Computed values

According to r²SCAN, K$_{2}$NiO$_{2}$ (potassium nickel oxide) [I4/mmm, no. 139] has a largest spin moment on one atom of 1.291 μB.
At the GGA-PBE level, hexagonal CsMgCl3 [P63/mmc] shows a theoretical band gap of 5.12 eV. When it is measured, the band gap is 8.5 eV.
According to PBE+SOC, CuGeSb2Se5 [P3m1] has a density of states within about 0.2 eV of the Fermi level of 0.448 states/eV per atom.
At the PBEsol+U level, cubic perovskite NiKF$_{3}$ [Pm$\bar{3}$m, no. 221] (under uniaxial strain of -1.2% in the [110] direction) shows a largest spin moment on one atom of 1.802 μB. When unstrained NiKF3 (perovskite, Pm-3m) is measured, the ordered moment is 2.2 μB (for Ni).
At the GGA-PBE level, CuPt-ordered GaInSb$_{2}$ shows an elastic constant C44 of 20.58 GPa, a Poisson's ratio (Hill average) of 0.262, a Vickers hardness (empirical estimate) of 3.396 GPa, a longitudinal speed of sound in a polycrystal of 3.612 km/s, a transverse speed of sound in a polycrystal of 2.052 km/s and an elastic Debye temperature of 211.2 K.
According to HSE06@PBE, BaSnZr$_{2}$O$_{6}$ (barium tin zirconium oxide) [P4/mmm, no. 123] (at 8 GPa) has a theoretical band gap of 4.26 eV.
At the vdW-DF-cx level, Sr$_{2}$ZrSnO$_{6}$ (strontium zirconium tin oxide) [I4/m, no. 87] (+2.25% equibiaxial strain in (001), other strain components zero) (remark: doubtful) shows a hole mass (harmonic mean over directions) of 2.173 m_e.
At the GGA-PBE level, Co$_{3}$NiSi$_{8}$ (cobalt nickel silicide) [I4/mmm, no. 139] (+1.5% (001) biaxial strain) shows a volume of 13.1 Å³ per atom.
According to GGA-PBE, gamma-Li$_{3}$AsO$_{4}$ has a longest distance from As to its first shell of neighbours of 1.730 Å.
At the PBE+D3(BJ) level, 1T-NbSe$_{2}$ (-0.5% (0001) biaxial strain) shows a strain normal to the (0001) plane of 0.260 %.
At the PET-OMat-S (machine-learned potential) level, YSeH [P$\bar{6}$m2, no. 187] shows a volume of 16.8 Å³ per atom.
At the GGA-PBEsol level, SnGeSiN$_{4}$ [Cm, no. 8] shows an electron effective mass of 0.28 electron masses.
According to GGA-PBEsol, Fe8CuNi3 [P-3m1] has a volume of 11.1 Å³ per atom.
According to GW (G₀W₀@PBE), wurtzite SiGe has a theoretical band gap of 0.85 eV. In experiments on Si0.5Ge0.5 (alloy, amorphous), the optical gap is 1.43 eV (film, hydrogenated a-Si,Ge:H, about 50 at.% Ge, magnetron sputtered, Tauc plot).
According to GGA-PBEsol, TiSi2O6 [C2] (+2% uniaxial strain along [010], other dimensions held) has a theoretical band gap of 4.27 eV.
At the GGA-PBE level, R8 Si shows a density of 2.562 g/cm³, a mean distance to the nearest neighbour of 2.367 Å, a lattice constant a of 9.440 Å, a lattice constant c of 5.661 Å and a shortest distance from Si to another atom of 2.362 Å. In experiments on Si (diamond cubic, Fd-3m), the density is 2329 kg/m³ (298 K).
According to GGA-PBE, ZrHfGeSiO$_{8}$ [P$\bar{1}$, no. 2] has a hole mass (harmonic mean over directions) of 1.713 m_e.
At the PBE+U level, Fe$_{4}$OF$_{7}$ [Pc, no. 7] shows a volume of 12.4 Å³ per atom.
According to GGA-PBE, ZnPb [R-3m] has a density of 9.057 g/cm³, a mean distance to the nearest neighbour of 3.029 Å, a lattice constant a of 3.635 Å, a lattice constant c of 13.10 Å and a mean distance from the Zn site to its 12 nearest neighbours of 3.332 Å.
At the LDA level, C15 Pt$_{2}$Na [Fd$\bar{3}$m, no. 227] (remark: doubtful: it includes the strain energy of another functional's geometry) shows a formation energy of -0.27 eV per atom.
According to PET-OMat-S (machine-learned potential), PdNi$_{3}$Ge$_{4}$ (palladium nickel germanide) [Pm, no. 6] has a formation energy of -0.31 eV per atom.
At the MACE-MPA-0 (machine-learned potential) level, In2Ga2P3Sb [Amm2] (+3% biaxial strain in the (010) plane, other dimensions held) shows an energy relative to the unstrained cell of 19.46 meV/atom and a mean in-plane stress, positive in tension of 3.787 GPa.
At the r²SCAN level, Sr$_{4}$Fe$_{4}$O$_{11}$ (strontium iron oxide) [Cmmm, no. 65] (under uniaxial strain of -1% in the [001] direction) shows a magnetic moment of 0.92 μB per atom.
According to RPBE, Ga2AlPAs2 [Imm2] (+0.5% biaxial strain in the (001) plane) has a volume of 23.6 Å³ per atom.